Within PET-OMat-S (machine-learned potential), Ca3AsBi (#221) is found to have a volume of 33.8 Å³ per atom.

ordered In0.5Al0.5Sb (#115) was studied in MACE-MPA-0 (machine-learned potential), where its volume equals 32.8 Å³ per atom.

Within PBEsol, KLiBi2O6 (#146) is found to have a volume of 13.7 Å³ per atom.

In the lab, Ta2O5 (Pmmm) shows a volume of 12.73 Å³/atom (diffraction). Ta2O5 (#65) was studied in MACE-MPA-0+D3(BJ) (machine-learned potential), where its volume equals 14.1 Å³ per atom.